First-principles data

r²SCAN+U predicts that 1T-MnO2 in P-3m1 has a largest atomic moment of 2.71 μB, a magnetisation of 1.05 T and a lead of parallel spins over the best other order of 1 meV per magnetic atom. As measured, MnO2 (rutile, P42/mnm) has an ordered moment of 2.34 μB (for Mn, neutron scattering).

r²SCAN+rVV10 gives triclinic cesium copper tantalum selenide (Cs₂CuTaSe₄) in No. 1 a volume of 33.7 Å³/atom.

r2SCAN gives cubic Mg-Cu-Zn compound MgCu₃Zn₃ in No. 217 a density of 6.99 g/cm³, a cohesive energy of 2.58 eV/atom and a states at Fermi level of 0.241 per eV per atom.

r2SCAN predicts that the (110) orthorhombic Ti₇Ta₂O₇N₂ surface in No. 38 has a work function of 3.78 eV.

HSE06 gives tetragonal CaY₂AlO₅Cl in No. 129 a theoretical band gap of 5.20 eV.

the study of a defect (r²SCAN, against HSE06's band edges) predicts that a Be atom occupying an Al lattice site (Be_Al) in orthorhombic copper aluminum vanadium nitride (CuAl₂VN₄) in No. 31 has a defect's formation energy in mid-gap, under the growth that favours it of 0.25 eV.

PBEsol gives orthorhombic Sc-Rh-Al compound ScRh₅Al₇ in No. 44 a volume of 15.1 Å³/atom.

RPBE predicts that the (101) orthorhombic Co₂GeSe surface in No. 31 has an adsorption energy of H by RPBE of -0.13 eV.

r²SCAN+rVV10, with faces that a learned potential relaxed and DFT didn't predicts that trigonal SrCu₂SiSe₄ in No. 152 has a formation energy of a 5 nm particle, from slabs that a learned potential relaxed and DFT didn't of -0.775 eV per atom.

r2SCAN gives In2GaN3 in Pna21 a magnetic moment of 0.00 μB/atom.

r2SCAN gives monoclinic ScHf₅O₁₁(OH) in No. 14 a formation energy of -3.58 eV/atom.

HSEsol gives monoclinic Ca₃HgO₂(O₂)₂ in No. 5 a theoretical band gap of 2.92 eV.

derived from HSE06, and from the study of a defect (r²SCAN, against HSE06's band edges, with one trapped carrier's self-interaction removed) predicts that a Li atom occupying a Mg lattice site (Li_Mg) in orthorhombic Mg₃B₂N₄ in No. 68 has a distance of the dopant's acceptor level from the nearer band edge of 1.45 eV.

r2SCAN gives the (112̄0) hexagonal Sc-Co-Al compound Sc₂CoAl₃ surface in No. 194 a surface energy of 1.68 J/m2.

the study of a defect (r²SCAN+rVV10, against HSE06's band edges) predicts that interstitial H in InAl3Sb4 in Pmn21 has a defect's formation energy in mid-gap, under the growth that favours it of 1.34 eV.

r²SCAN+rVV10 gives trigonal potassium sodium strontium oxide (K₂Na₄Sr₁₂O₁₅) in No. 164 a magnetic moment of 0.00 μB/atom.